1. HfAu2 in I4/mmm: r2SCAN lattice parameter along the a axis 3.550 Å, c-axis length 8.697 Å, ρ 17.34 g/cm3, average nearest-neighbour interatomic distance 2.896 Å, distance from hafnium to the closest atom in its first coordination shell 2.896 Å, longest Hf bond length in the first coordination shell 2.900 Å; vs lab value: a = 3.527, c = 8.663 Å (MoSi2 type)
2. SrBi2O4 in C2/m, under an applied pressure of 2 GPa: r²SCAN+D3(BJ) lattice parameter along the a axis 18.86 Å, b lattice parameter 4.311 Å, c-axis length 5.820 Å, ρ 8.000 g/cm3, average nearest-neighbour interatomic distance 2.131 Å, distance from oxygen to the closest atom in its first coordination shell 2.012 Å; vs lab value: SrBi2O4 (C2/m): a = 19.301, b = 4.356, c = 6.105 Å (X-ray powder diffraction, on the paper's own axes); SrBi2O4 (C2/m) at ambient pressure: density = 7.392 g/cm³ (from XRD lattice parameters)
3. WMo2S2Se2Te2 in P3m1, (0001) in-plane biaxial strain of -2%: r²SCAN+D3(BJ) lattice parameter along the a axis 3.254 Å, c-axis length 20.60 Å, ρ 7.501 g/cm3, average nearest-neighbour interatomic distance 2.539 Å, distance from tellurium to the closest atom in its first coordination shell 2.678 Å, longest Te bond length in the first coordination shell 2.679 Å
4. GaBNP in C2/m: r²SCAN+rVV10 lattice parameter along the a axis 13.10 Å, b lattice parameter 3.241 Å, c-axis length 5.631 Å, ρ 3.797 g/cm3, average nearest-neighbour interatomic distance 1.655 Å, β (conventional cell) 113.2 °
5. D019 Ti3In in P6_3/mmc, uniaxial strain ε = -1% along [1-100]: r2SCAN lattice parameter along the a axis 5.866 Å, c-axis length 4.781 Å, ρ 5.980 g/cm3, average nearest-neighbour interatomic distance 2.912 Å, distance from indium to the closest atom in its first coordination shell 2.929 Å, longest In bond length in the first coordination shell 2.966 Å; vs lab value: unstrained Ti3In (D0_19 (Ni3Sn type), P63/mmc): a = 5.89 Å (298 K, X-ray diffraction)
6. ordered PbHf0.6Ti0.4O3 in R3m, under an applied pressure of 5 GPa: HSE06 lattice parameter along the a axis 5.667 Å, c-axis length 35.11 Å, ρ 9.727 g/cm3, average nearest-neighbour interatomic distance 2.056 Å, distance from lead to the closest atom in its first coordination shell 2.434 Å, longest Pb bond length in the first coordination shell 2.547 Å
7. Ba2Cu2AsSbF2 in P4mm: r2SCAN lattice parameter along the a axis 4.326 Å, c-axis length 9.262 Å, ρ 6.096 g/cm3, average nearest-neighbour interatomic distance 2.564 Å
8. Y3Ir2AgIn3 in P-62m, under an applied pressure of 8 GPa: r2SCAN lattice parameter along the a axis 7.526 Å, c-axis length 3.733 Å, ρ 10.01 g/cm3, average nearest-neighbour interatomic distance 2.819 Å, distance from yttrium to the closest atom in its first coordination shell 2.942 Å, longest Y bond length in the first coordination shell 3.295 Å